{"compound": "Li3W2N5", "space_group": "Cmc21", "method": "r²SCAN+rVV10", "shear modulus G [GPa]": 39, "elastic modulus (E) [GPa]": 100}
{"compound": "Y-123 (yttrium barium copper oxide)", "method": "r2SCAN meta-GGA", "shear modulus G [GPa]": 65, "elastic modulus (E) [GPa]": 167, "observed": "shear modulus 63.09 GPa (powder, 0 K, ultrasonic pulse-echo), Young's modulus 182 GPa (orthorhombic, 300 K, self-flux grown, AFM force spectroscopy)"}